Zn3WO5 (space group P3)
functional: r2SCAN
formation energy: -1.70 eV per atom

AuPdV (space group Imm2, no. 44)
functional: LDA
bulk modulus: 233 GPa

Hg2RbO2 (space group P-1, no. 2)
functional: r2SCAN
density: 7.58 g/cm³
energy above competing phases: 43 meV/atom
cohesive energy: 2.17 eV/atom

FeF4 (space group P21212, no. 18)
functional: r2SCAN
density: 3.58 g/cm³
energy above competing phases: 5 meV/atom
cohesive energy: 3.82 eV/atom

Ti3Te7 (space group R-3m, no. 166)
functional: r²SCAN+rVV10
formation energy: -0.66 eV per atom

SnMnCa (space group P-62m, no. 189)
functional: r2SCAN
volume: 24.5 Å³ per atom
experimental value: SnMnCa (P4/nmm): volume = 25.13 Å³/atom (diffraction)

Rh5Co3 (space group Amm2, no. 38)
functional: r2SCAN
density: 11.12 g/cm³
energy above competing phases: 35 meV/atom
cohesive energy: 5.16 eV/atom
states at Fermi level: 0.75 per eV per atom

Cs4CNBr3 (space group Aem2, no. 39), (111) slab
functional: r2SCAN
surface energy: 0.15 J/m²

monoclinic CuF2
functional: r2SCAN
volume: 11.5 Å³ per atom
experimental value: volume = 11.45 Å³/atom (diffraction)

NaYVO4 (space group P-421m)
functional: the RPA on the spins' coupling (on r²SCAN+U's orbitals)
lead of parallel spins by the RPA: -45 meV per magnetic atom

BeNb4Si (space group P4/mcc, no. 124), (310) slab
functional: r2SCAN
work function: 4.05 eV

Zn2AlO6As (space group Pma2, no. 28)
functional: r²SCAN+rVV10
density: 5.23 g/cm³
energy above competing phases: 28 meV/atom
cohesive energy: 4.75 eV/atom

Re3WC2 (space group P-6m2, no. 187)
functional: r2SCAN
magnetic moment: 0.00 μB per atom

MoLaO3 (space group R-3c, no. 167)
functional: r²SCAN+U
volume: 13.4 Å³ per atom

InCuCa2 (space group Pmmn, no. 59)
functional: r2SCAN
density: 4.09 g/cm³
energy above competing phases: 48 meV/atom
cohesive energy: 2.94 eV/atom
states at Fermi level: 0.47 per eV per atom

LiSr2LaBe2C6O18 (space group C2, no. 5)
functional: r2SCAN
volume: 11.4 Å³ per atom

WAlBaNaO6 (space group P4/nmm, no. 129), (211) slab
functional: r2SCAN
surface energy: 1.06 J/m²

MnGeTeO6 (space group P6322, no. 182)
functional: r²SCAN+U+rVV10
density: 5.63 g/cm³
energy above competing phases: 38 meV/atom

RuSr3O5 (space group Pnma, no. 62)
functional: r2SCAN
formation energy: -2.38 eV per atom

Mg2PbO4 (space group Imma, no. 74)
functional: HSE06
theoretical least direct gap: 1.69 eV

BeCN2 (space group I-42d, no. 122)
functional: HSE06
theoretical least direct gap: 5.82 eV

CrTiGe (space group Pnma, no. 62), double counting: fixed, bands: pbesol, kelvin: 600
functional: PBEsol+DMFT at 600 K with a fixed double counting, paramagnetic
paramagnet's gap by DMFT: 0.0 eV
mass enhancement by DMFT: 1.63
electronic heat capacity coefficient γ by DMFT, per formula unit: 9.7 mJ/(mol K²)
lasting local moment by DMFT: 0.85 μB
instantaneous local moment by DMFT: 2.26 μB

Nb2B (space group I4/mcm)
functional: PBEsol+DMFT at 600 K with a fixed double counting, paramagnetic
paramagnet's gap by DMFT: 0.0 eV
mass enhancement by DMFT: 1.08
electronic heat capacity coefficient γ by DMFT, per formula unit: 4.5 mJ/(mol K²)
largest instantaneous local moment along one axis by DMFT: 1.70 μB
paramagnet's largest lasting local moment along one axis by DMFT: 0.05 μB

BiFr2H (space group I4mm, no. 107)
functional: r²SCAN+rVV10
volume: 50.8 Å³ per atom